First-principles data

DFT (r2SCAN) run on InAl2Sb3 (P3m1) finished: calculated electronic band gap = 1.1 eV
hybrid DFT (HSE06) run on GaIn₂P₃ (I4̄m2, #119) finished: calculated electronic band gap = 1.7 eV
DFT (PBE) run on AlB₅N₆ (P31m, #157) finished: calculated electronic band gap = 5.2 eV
PBE0 run on SrBaTi2O6 (P4/mmm), +2% biaxial strain in the (001) plane finished: calculated electronic band gap = 3.9 eV; vs experimental value: Ba0.5Sr0.5TiO3 (alloy, Pm-3m): optical gap 3.96 eV (film)
DFT (PBEsol) run on Y2C3 (I-43d), +2.25% biaxial strain in the (001) plane, other dimensions held finished: calculated electronic band gap = 0.0 eV; vs experimental value: unstrained Y2C3 (I-43d): band gap 0 eV (a metal, no gap)
GW (G₀W₀@PBE) run on Ge₂As₂Te₅ (P3̄m1, #164), under 2 GPa pressure finished: calculated electronic band gap = 0.2 eV
HSE06@PBE run on GaTe, isolated sheet, in-plane strain: +0.75%, biaxial finished: calculated electronic band gap = 2.0 eV
DFT (PBE) run on AlAg₃ (Fm3̄m, #225) finished: calculated electronic band gap = 0.0 eV